Crystal & Symmetry & Case & Theory & Remark & Result & experiment \\
\hline
BaSrMgAs2 & Cmc21 & at 2 GPa & DFT-HSE06 & - & calculated band gap 1.44 eV & - \\
CsRbK$_{2}$Br$_{4}$ & P2/m, No. 10 & - & DSH & - & calculated direct band gap 7.614 eV & - \\
Cs$_{2}$Ca$_{2}$AsSb & P4mm, No. 99 & - & DFT-r2SCAN & - & volume 40.5 Å3/atom & - \\
ordered Si$_{0.5}$Ge$_{0.5}$ & R-3m, No. 166 & +3% biaxial strain in the (11-20) plane, other dimensions held & GFN1-xTB (tight binding) & - & lowest zone-center optical phonon frequency (negative if imaginary) 51.16 cm⁻¹ & - \\
CdSnF$_{6}$ & P312, No. 149 & on the lattice of MgSnF6 & DFT-r2SCAN & - & lowest zone-center optical phonon frequency (negative if imaginary) 43.86 cm⁻¹; direction-averaged optical dielectric constant 2.388; zero-frequency electronic refractive index (directional average) 1.545; birefringence n$_{∥}$ − n$_{⊥}$ relative to the optic axis 0.005 & - \\
NbCu$_{5}$ & F-43m, No. 216 & on the lattice of ZrCu5 & DFT-PBEsol & doubtful & ρ(300 K) 80.9 μΩ cm & - \\
Cu$_{3}$AlS$_{4}$ & I-42m, No. 121 & +1.5% uniaxial strain along [001] & DFT-r2SCAN & - & avg. transverse strain ε$_{T}$ -0.624 % & - \\
BeHgCd$_{2}$S$_{4}$ & R3m, No. 160 & - & DFT-PBEsol & - & electron effective mass m* 0.12 m0 & - \\
BaPbO$_{3}$ & R3m, No. 160 & - & DFT-PBEsol & - & volume 15.7 Å3/atom & BaPbO3 (C2/m): volume 15.47 Å³/atom (diffraction) \\
SrSbO$_{2}$Cl & Cmcm, No. 63 & - & HSE06+BSE & - & E$_{b}$^exc of the direct-exciton ground state 0.674 eV; n at 589 nm including e–h interaction 2.160 & - \\
In5AlN6 & P31m & - & DFT-PBEsol & without LO-TO splitting & highest optical phonon frequency at Γ 655 cm⁻¹ & - \\
Zr4PdAu & I422 & on the lattice of Zr4PdCu & DFT (LDA) & - & DOS within ~0.2 eV of E$_{F}$ 1.034 states/eV per atom & - \\
cubic double perovskite Sr$_{2}$AlTaO$_{6}$ & - & - & DFT-r2SCAN & - & heat of formation -3.41 eV/atom & - \\
CdAlAsSe & R3m & - & DFT-PBEsol & - & incompressibility 61 GPa & - \\
BaSr$_{3}$Ni$_{4}$Si$_{4}$ & I4mm, No. 107 & at 4 GPa & DFT-r2SCAN & - & volumetric strain -17.54 % & - \\
TiO$_{2}$(B) & - & +1.5% shear strain between [001] and [010] & DFT-PBEsol & without LO-TO splitting & highest optical phonon frequency at Γ 836 cm⁻¹ & TiO2 (C2/m): highest zone-centre phonon 857 cm⁻¹ (nanostructure, Raman spectroscopy) \\
HgHfCl6 & R-3 & - & r²SCAN+D3(BJ)-ATM & - & heat of formation -1.63 eV/atom & - \\
In$_{6}$P$_{4}$SbAs & Cm, No. 8 & -1.5% biaxial strain in the (010) plane & SevenNet-0 (machine-learned potential) & - & elastic strain energy 3.117 meV/atom; ⟨σ$_{∥}$⟩ (tension positive) -1.179 GPa & - \\
PbNb$_{2}$O$_{6}$ & C2/m, No. 12 & - & DFT-HSE06 & - & calculated direct band gap 4.164 eV & - \\
BeCdGeTe$_{4}$ & I-4, No. 82 & - & r²SCAN0 & - & calculated direct band gap 2.447 eV & - \\
FeB-type HfSi & Pnma & - & SCAN+rVV10 & - & DOS within ~0.4 eV of E$_{F}$ 0.248 states/eV per atom & - \\
1T-TiSe2 & P-3m1 & - & vdW-DF3-opt1 & - & calculated band gap 0.00 eV & band gap 0.07 eV (1T, normal state (1x1x1), 300 K, earlier equilibrium experiments) \\
Mo$_{2}$GaC & C2/m, No. 12 & - & DFT-PBEsol & doubtful: it relaxed to a cell whose proportions differ from the given one's by over 8%; without LO-TO splitting & highest optical phonon frequency at Γ 631 cm⁻¹ & - \\
Sr$_{2}$PtH$_{4}$ & I4/mmm, No. 139 & - & BEEF-vdW & - & electron effective mass m* 0.41 m0 & - \\